Sn4Pb3GeSe8, sheet by HSEsol (remark: doubtful) → electron affinity χ 3.1 eV
romarchite (tin monoxide), two-dimensional structure, layer count 2 by DFT-LDA → electron affinity χ 3.7 eV; vs measured: SnO (P4/nmm): electron affinity = 3.8 eV (printed film about 4 nm thick, UPS)
B3As2Sb (space group P3m1), (11-20) surface, 7.0 Å film by WC → electron affinity χ 4.5 eV
(001)-oriented orthorhombic Ge2Si surface (space group Cmcm), hydrogen-terminated film, 6.6 Å thick by DFT (PBE) → electron affinity χ 3.8 eV
(11-20)-oriented CuPt-ordered Ga0.5Al0.5As surface, t_film = 16.0 Å by optB88-vdW → electron affinity χ 4.4 eV
MoTe2, sheet by DFT (PBEsol) → electron affinity χ 3.7 eV
α-tin selenide (space group Pnma), two-dimensional structure, layer count 2 by HSE06@PBE → electron affinity χ 3.4 eV; vs measured: SnSe (orthorhombic (GeS-type, Pnma)): electron affinity = 4.03 eV ((100) face, photoemission plus optical absorption)
(100)-oriented tetragonal LaSi2TaO8 surface (space group I-4m2), t_film = 6.9 Å by DFT (PBE) → electron affinity χ 3.9 eV
(100)-oriented orthorhombic ordered Zr0.5Ti0.5O2 surface (space group Pmn2_1), t_film = 3.9 Å by PBE+U → electron affinity χ 3.0 eV
1T-hafnium disulfide (space group P-3m1), two-dimensional structure, 1-layer slab by LAK → electron affinity χ 5.0 eV
orthorhombic bismuth selenide (space group Pnma), two-dimensional structure, layer count 2 by r2SCAN+D4 → electron affinity χ 4.2 eV
rhombohedral GeSb2Se2Te2 (space group R3m), two-dimensional structure, 1-layer slab by optB86b-vdW (remark: doubtful) → electron affinity χ 5.0 eV